{"formula": "SmAgZnP2", "sg": "P3m1", "xc": "HSE06", "average volume per atom [A^3/atom]": 20.0}
{"formula": "Ca2NdNbO6", "sg": "Pc", "xc": "HSE06", "average volume per atom [A^3/atom]": 13.4}
{"formula": "Sc2GeTe4", "sg": "C2/m", "xc": "r2SCAN+rVV10", "average volume per atom [A^3/atom]": 29.5}
{"formula": "Sr2Pd2Bi", "sg": "Immm", "xc": "r2SCAN", "average volume per atom [A^3/atom]": 26.2}
{"formula": "NdTh2N3", "sg": "Fddd", "xc": "r2SCAN", "average volume per atom [A^3/atom]": 17.2}
{"formula": "Zn24Ga23SbO24N24", "sg": "Cm", "xc": "r2SCAN", "average volume per atom [A^3/atom]": 11.8}
{"formula": "A15 triniobium tin", "xc": "r2SCAN", "average volume per atom [A^3/atom]": 18.7, "experiment": "volume 18.33 Å³/atom (diffraction)"}
{"formula": "Ca3Zr4V(AsO4)8", "sg": "Fmm2", "xc": "B3LYP", "average volume per atom [A^3/atom]": 12.5}
{"formula": "rhombohedral Bi2Te3", "sg": "R-3m", "xc": "r2SCAN+rVV10", "average volume per atom [A^3/atom]": 35.1, "experiment": "volume 33.87 Å³/atom (diffraction)"}
{"formula": "Mn3MoS6", "sg": "P-1", "xc": "r2SCAN", "average volume per atom [A^3/atom]": 18.1}
{"formula": "cubic antiperovskite Sr3AsN", "xc": "r2SCAN+rVV10", "average volume per atom [A^3/atom]": 26.0}
{"formula": "LaCuIn", "sg": "P-62m", "xc": "r2SCAN", "average volume per atom [A^3/atom]": 23.5}
{"formula": "LiMgPdSb", "sg": "F-43m", "xc": "r2SCAN", "average volume per atom [A^3/atom]": 17.7}
{"formula": "Ho6RhSb2", "sg": "P-62m", "xc": "r2SCAN+rVV10", "average volume per atom [A^3/atom]": 26.1}
{"formula": "Sr3Au4Ge4", "sg": "Immm", "xc": "r2SCAN", "average volume per atom [A^3/atom]": 23.5}
{"formula": "SnVO4", "sg": "Cmmm", "xc": "r2SCAN+U", "average volume per atom [A^3/atom]": 10.9}
{"formula": "Mg2CdSe3", "sg": "C2/c", "xc": "r2SCAN+rVV10", "average volume per atom [A^3/atom]": 21.2}
{"formula": "Li2Ga2GeS6", "sg": "Fdd2", "xc": "r2SCAN", "average volume per atom [A^3/atom]": 21.8}
{"formula": "Ti2VO5", "sg": "Cmcm", "xc": "HSE06", "average volume per atom [A^3/atom]": 11.6}
{"formula": "MoSi2-type Au2Al", "sg": "I4/mmm", "xc": "r2SCAN+rVV10", "average volume per atom [A^3/atom]": 16.2}
{"formula": "NdNi2Al5", "sg": "Immm", "xc": "r2SCAN", "average volume per atom [A^3/atom]": 16.6}
{"formula": "LaNiTeO6", "sg": "C2", "xc": "r2SCAN", "average volume per atom [A^3/atom]": 13.1}
{"formula": "Ag2BeSiS4", "sg": "Pc", "xc": "r2SCAN", "average volume per atom [A^3/atom]": 19.2}
{"formula": "Zn3As2 (zinc arsenide)", "sg": "P42/nmc", "xc": "r2SCAN+rVV10", "average volume per atom [A^3/atom]": 20.0, "experiment": "volume 20.33 Å³/atom (diffraction)"}